PET-OMat-S (machine-learned potential) predicts that antifluorite Mg2Si has a V/N of 21.5 Å³ per atom. Experiment gives Mg2Si (Fm-3m) a volume of 21.34 Å³/atom (diffraction).

DFT-r2SCAN gives alpha′-Ag3In (Pm-3m) (remark: doubtful) a N(E) within ~0.2 eV of E_F of 0.290 states/eV per atom.

DFT-PBEsol predicts that Ta3VC2 (P3m1) has a V/N of 12.9 Å³ per atom.

PBEsol+U predicts that ordered Mg0.5Zn0.5O (P-6m2) (-3% biaxial strain parallel to (0001), zero out-of-plane strain) has an electron band mass of 0.29 m0.

PW91 predicts that RuNi (P4/mmm) has a N(E) within ~0.2 eV of E_F of 1.345 states/eV per atom, a direction-averaged Drude plasma frequency of 7.556 eV, a Drude ħω_p (ab-plane component) of 7.733 eV, a free-carrier plasma energy in the c direction of 7.187 eV, an orientation-averaged ρλ product of 4.364 10⁻¹⁶ Ω m² and a ρλ perpendicular to the c-axis of 4.325 10⁻¹⁶ Ω m².

GW (G₀W₀@PBE) gives AlAs (at p = 2 GPa) a calculated direct gap E_g,dir of 3.193 eV. Experiment gives AlAs (cubic, F-43m) at ambient pressure a smallest direct gap of 2.95 eV.

PBEsol on HSE06 bands + spin-orbit coupling predicts that BeZnSeTe (R3m) (+2% uniaxial strain parallel to [0001]) has a direction-averaged μ_e at room temperature of 809.8 cm² V⁻¹ s⁻¹, an electron mobility along the stress direction at room temperature of 846.4 cm² V⁻¹ s⁻¹, an average μ_e perpendicular to the stress direction at room temperature of 791.6 cm² V⁻¹ s⁻¹, a direction-averaged hole drift mobility at room temperature of 238.2 cm² V⁻¹ s⁻¹, a longitudinal hole mobility μ_h (along the stress, T = 300 K) of 84.52 cm² V⁻¹ s⁻¹ and an average μ_h normal to the stress axis at room temperature of 315.1 cm² V⁻¹ s⁻¹.

DFT-r2SCAN gives B1 HfC (at p = 12 GPa) a N(E) within ~0.2 eV of E_F of 0.121 states/eV per atom.

DFT-PBEsol gives ScCuS2 (P3m1) (+1.6% uniaxial strain parallel to [0001]) a unit-cell edge length a of 3.687 angstrom, a unit-cell edge length c of 6.012 angstrom, a ρ of 4.051 g cm⁻³, an average nearest-neighbor distance ⟨d_NN⟩ of 2.333 angstrom, a minimum first-shell distance around S of 2.259 angstrom and a longest S bond length in the first coordination shell of 2.531 angstrom. As measured, unstrained ScCuS2 (trigonal, P3m1) has a = 3.729, c = 6.099 Å.

SCAN predicts that Ga2PN (P-4m2) has a calculated electronic band gap of 0.00 eV.

HSE06@PBE gives ordered Ga0.5Al0.5As (P-4m2) (at the lattice parameters of GaAlP2) a calculated electronic band gap of 1.87 eV.

DFT-HSE06 gives zinc-blende AlP (F-43m) (at 1.5 GPa) a calculated electronic band gap of 2.34 eV. In experiments on AlP (zincblende, F-43m) at ambient pressure, the band gap is 2.43 eV (300 K, indirect).

PET-OMAD-S (machine-learned potential) predicts that gamma TiAl (at p = 2 GPa) has an incompressibility of 116 GPa. When TiAl (γ, P4/mmm) at ambient pressure is measured, the bulk modulus is 111 GPa.

DFT (LDA) gives wurtzite InP (P63mc) a V/N of 24.6 Å³ per atom. In the lab, InP (F-43m) shows a volume of 25.41 Å³/atom (diffraction).

DFT (LDA) predicts that LuBi2O4Br (P4/mmm) (at the lattice parameters of LuBi2O4Cl) has a calculated direct gap E_g,dir of 1.399 eV.

DFT-PBE gives rock-salt ScAs (Fm-3m) (at p = 5 GPa) (remark: without LO-TO splitting) a top zone-centre optical mode of 259 cm⁻¹.

DFT (LDA) predicts that MgLu (R-3m) has a N(E) within ~0.4 eV of E_F of 0.966 states/eV per atom.

GW (G₀W₀@PBEsol) gives BN (Fmm2) (biaxially strained by +3% in the (010) plane) a calculated direct gap E_g,dir of 5.916 eV. In experiments on BN (hexagonal layered, P63/mmc), the smallest direct gap is 6.36 eV (film, 300 K, photocurrent excitation spectroscopy).

PET-OMAD-S (machine-learned potential) gives RuSe2 (Pnnm) (remark: without LO-TO splitting) a top zone-centre optical mode of 275 cm⁻¹.

SevenNet-0 (machine-learned potential) predicts that Pt2Cu3 (P-3m1) has a V/N of 15.5 Å³ per atom.

DFT-PBE predicts that hexagonal close-packed Ag (hcp (A3) input geometry) has a V/N of 17.8 Å³ per atom. As measured, Ag (P63/mmc) has a volume of 17.81 Å³/atom (diffraction).

DFT-r2SCAN gives TiNbC2 (R-3m) a heat of formation of -0.91 eV/atom.

AM05 gives CsCl-type ZrRu a V/N of 16.8 Å³ per atom. Measurements on it find a volume of 17.16 Å³/atom (diffraction).

DFT-PBE predicts that zinc-blende BP (at p = 10 GPa) has a V/N of 11.1 Å³ per atom. In the lab, BP (F-43m) at ambient pressure shows a volume of 11.77 Å³/atom (diffraction).

DFT-PBEsol gives B11 TiAg (P4/nmm) (biaxially strained by -1.5% in the (001) plane) an e-ph resistivity at room temperature (I ∥ ab) of 12.82 μΩ-cm, a phonon-limited resistivity along the c axis at room temperature of 25.00 μΩ-cm, an electron-phonon coupling constant λ of 0.278 and an average distance an electron travels between collisions at room temperature of 13.77 nm.

PET-OMAD-S (machine-learned potential) predicts that SrPd (Cmcm) has a heat of formation of -0.54 eV/atom.

PW91 predicts that Pt2Al3 (P-3m1) (biaxially strained by +3% in the (0001) plane) has a calculated electronic band gap of 0.00 eV.

PET-MAD-S 1.6 (machine-learned potential) gives α-MoB2 (P6/mmm) (at 4 GPa) a lowest q = 0 optical phonon frequency ν_opt (minus sign if imaginary) of 328.9 cm⁻¹.

PBE+rVV10L gives D022 TaAl3 (I4/mmm) a V/N of 15.9 Å³ per atom. As measured, TaAl3 (I4/mmm) has a volume of 15.75 Å³/atom (293 K, diffraction).

DFT-PBE predicts that rutile-type RuO2 has a V/N of 10.8 Å³ per atom. As measured, it has a volume of 10.45 Å³/atom (diffraction).

GW (G₀W₀@PBE) predicts that γ-KNO3 (at p = 4 GPa) has a calculated electronic band gap of 6.85 eV.

DFT-r2SCAN predicts that fluorite-type PtGa2 (Fm-3m) (biaxially strained by +2% in the (110) plane) (remark: doubtful) has a strain-induced change in total energy of 4.027 meV atom⁻¹.